Computed values

- rock-salt tin telluride: PBEsol shear modulus 30.3 GPa, Young's modulus 75 GPa; vs experiment: shear modulus = 20.8 GPa (isotropic average of measured elastic constants), Young's modulus = 51.2 GPa (ultrasonic pulse echo)
- Li2ZrS3 [C2/m]: r2SCAN shear modulus 33.6 GPa, Young's modulus 83 GPa
- rhombohedral Co2Pd3 [R-3m]: r2SCAN shear modulus 69 GPa, Young's modulus 182 GPa
- tetragonal Rb2Na4Co2O5 [P42/mnm]: r²SCAN+rVV10 shear modulus 17 GPa, Young's modulus 46 GPa
- B-type yttrium oxide: r2SCAN shear modulus 69 GPa, Young's modulus 181 GPa; vs experiment: Y2O3 (cubic, Ia-3): shear modulus = 66.3 GPa, Young's modulus = 173 GPa
- C49 zirconium disilicide: r2SCAN shear modulus 101 GPa, Young's modulus 240 GPa; vs experiment: Young's modulus = 234.8 GPa (orthorhombic)
- tetragonal Hf2Zn [I4/mmm]: r2SCAN shear modulus 65 GPa, Young's modulus 166 GPa
- Sr2GdCu3O7 [Pmmm]: r2SCAN shear modulus 61 GPa, Young's modulus 159 GPa
- monoclinic CaV3O6 [P21/c]: r²SCAN+U shear modulus 84 GPa, Young's modulus 217 GPa
- cubic VCo [Pm-3m]: r2SCAN shear modulus 105 GPa, Young's modulus 270 GPa
- Mn6Si2B [P-62m]: r2SCAN shear modulus 103 GPa, Young's modulus 246 GPa
- rhombohedral Ti2Co3Sn2 [R3m]: r2SCAN shear modulus 73 GPa, Young's modulus 188 GPa
- orthorhombic LaCoAl4 [Pmma]: r2SCAN shear modulus 66 GPa, Young's modulus 158 GPa
- Ir3Zn2Si [P-3m1]: r2SCAN shear modulus 105 GPa, Young's modulus 278 GPa
- tetragonal Ba3V2O7 [I4/mmm]: r2SCAN shear modulus 63 GPa, Young's modulus 163 GPa
- orthorhombic Zn2InPN4 [Pmn21]: r²SCAN+rVV10 shear modulus 88 GPa, Young's modulus 228 GPa
- LaFeC2 [Amm2]: r2SCAN shear modulus 82 GPa, Young's modulus 203 GPa
- tetragonal Mg3MoN4 [I-42m]: r2SCAN shear modulus 65 GPa, Young's modulus 167 GPa
- FeAl [P4/mmm]: r2SCAN shear modulus 56.8 GPa, Young's modulus 146 GPa; vs experiment: FeAl (Pm-3m): Young's modulus = 260 GPa
- LaPt2Si2 [I4/mmm]: r2SCAN shear modulus 42 GPa, Young's modulus 114 GPa
- tetragonal barium tungstate: r²SCAN+U shear modulus 26 GPa, Young's modulus 69 GPa
- Mg2VO3 [Immm]: r²SCAN+U+rVV10 shear modulus 129 GPa, Young's modulus 311 GPa
- BaSrSiSe4 [P21/m]: r²SCAN+rVV10 shear modulus 16 GPa, Young's modulus 42 GPa
- okayamalite (Ca2SiB2O7): r2SCAN shear modulus 94 GPa, Young's modulus 235 GPa